{"formula": "cubic SrTiO3", "sg": "Pm-3m", "xc": "B3LYP", "calculated largest gap near E_F [eV]": 3.599, "calculated HOMO-LUMO gap [eV]": 3.599, "experiment": "band gap = 3.1 eV (powder, diffuse reflectance)"}
{"formula": "WMoTe4", "sg": "P-6m2", "xc": "HSE06@PBE", "calculated largest gap near E_F [eV]": 1.148, "calculated HOMO-LUMO gap [eV]": 1.148}
{"formula": "ThPdSn", "sg": "F-43m", "case": "Zr substituting for Th, 1 in 8", "xc": "r2SCAN+rVV10", "calculated largest gap near E_F [eV]": 0.441, "calculated HOMO-LUMO gap [eV]": 0.441}
{"formula": "ScTaO4", "sg": "Cmmm", "case": "neutral Sc-on-Ta antisite, 24-atom cell", "xc": "HSE03", "calculated largest gap near E_F [eV]": 3.714, "calculated HOMO-LUMO gap [eV]": 0.075, "total spin magnetic moment of the cell [Bohr magnetons]": 1.998, "largest single-site spin moment (m_max) [Bohr magnetons]": 0.355}
{"formula": "trigonal WMoSe2Te2", "sg": "P3m1, #156", "xc": "HSE", "calculated largest gap near E_F [eV]": 0.546, "calculated HOMO-LUMO gap [eV]": 0.546}
{"formula": "monoclinic Rb4Pd3Ni3S8", "sg": "C2, #5", "xc": "PBE0", "calculated largest gap near E_F [eV]": 2.944, "calculated HOMO-LUMO gap [eV]": 2.944}
{"formula": "YScGa4N6", "sg": "Cm", "case": "Zn substituting for Ga (site 2 of 2), 25% Zn", "xc": "GGA-PBEsol", "calculated largest gap near E_F [eV]": 2.312, "calculated HOMO-LUMO gap [eV]": 0.000}
{"formula": "trigonal MgZnO2", "sg": "P3m1, #156", "case": "point defect Vac(Zn) (q = 0), under +2% of biaxial strain in the (0001) plane, 36-atom cell", "xc": "HSE06+D3(BJ)-ATM", "calculated largest gap near E_F [eV]": 2.916, "calculated HOMO-LUMO gap [eV]": 0.000, "total spin magnetic moment of the cell [Bohr magnetons]": 2, "largest single-site spin moment (m_max) [Bohr magnetons]": 0.336, "experiment": "Mg0.5Zn0.5O (alloy): band gap = 4.5 eV (film)"}
{"formula": "HfTiO4", "sg": "I-4m2", "xc": "B3LYP", "calculated largest gap near E_F [eV]": 4.025, "calculated HOMO-LUMO gap [eV]": 4.025, "experiment": "HfTiO4 (orthorhombic, Pbcn): optical gap = 3.42 eV (film, as deposited, indirect allowed transition, XPS Hf:Ti 0.48:0.52, optical absorption)"}
{"formula": "rhombohedral Mg2Zn5O7", "sg": "R3m, #160", "case": "point defect Al(Mg) (site 2 of 2), 1 in 6", "xc": "GGA-PBE", "calculated largest gap near E_F [eV]": 0.592, "calculated HOMO-LUMO gap [eV]": 0.000}
{"formula": "Ga3AlO6", "sg": "R3", "case": "neutral Al-on-Ga antisite (site 1 of 3), 40-atom cell", "xc": "PBE0@PBE", "calculated largest gap near E_F [eV]": 5.490, "calculated HOMO-LUMO gap [eV]": 5.490, "experiment": "Al0.5Ga1.5O3 (alloy, monoclinic beta, C2/m): band gap = 5.15 eV (film, XPS energy loss onset)"}
{"formula": "tetragonal Ga2AlPAs2", "sg": "I-4m2, #119", "case": "point defect As(P) (q = 0), 30-atom cell", "xc": "HSE06@PBE", "calculated largest gap near E_F [eV]": 2.073, "calculated HOMO-LUMO gap [eV]": 2.073}